First-principles data

## lithium tantalate [P-1]
r2SCAN+D3(BJ) results
volume: 12.0 Å³/atom
experiment: LiTaO3 (R3c): volume 10.56 Å³/atom (diffraction)

## Cs1 K1 Na1 P1 [P-3m1]
vdW-DF3-opt2 results
remark: doubtful: it relaxed to a cell whose proportions differ from the given one's by over 8%
volume: 33.8 Å³/atom

## Ni1 Pd2 Sc3 [P4/mmm], -1% uniaxial deformation along [110]
MACE-MPA-0 (machine-learned potential) results
volume: 17.3 Å³/atom

## Al1 In1 Sb2 [P-4m2], +0.8% (001) biaxial strain
HSE06 results
volume: 32.3 Å³/atom

## Au4 Ti1 [I4/m], -1.5% uniaxial deformation along [100]
HSE06 results
volume: 16.8 Å³/atom

## Ca1 Mg2 Pt4 Y3 [C2]
GAM results
volume: 22.7 Å³/atom

## Al2 In2 N3 Sb1 [Pm]
r²SCAN results
volume: 16.6 Å³/atom

## Fe1 Ru1 Si1 Zr1 [F-43m]
r²SCAN results
volume: 13.9 Å³/atom

## Ti3Ru [Pm-3n]
LDA results
volume: 14.7 Å³/atom

## Sn3Si2 [Imm2], +0.5% uniaxial strain along [010]
SevenNet-l3i5 (machine-learned potential) results
volume: 29.1 Å³/atom

## Cd4 S1 Te3 [R3m]
optPBE-vdW results
volume: 33.9 Å³/atom

## RuPdAs [F-43m]
r²SCAN results
volume: 15.8 Å³/atom

## Cr3PtN [Pm-3m]
HSE06 results
remark: not the ground state; doubtful
volume: 10.9 Å³/atom

## Hf1 N1 Ti1 Zr2 [Pmmm]
HSE12 results
volume: 17.4 Å³/atom

## Ag1 B1 Se1 Te1 [I212121]
LDA results
volume: 20.6 Å³/atom

## Cd4 Se1 Te3 [Pm], -1% (001) biaxial strain
r²SCAN results
volume: 33.3 Å³/atom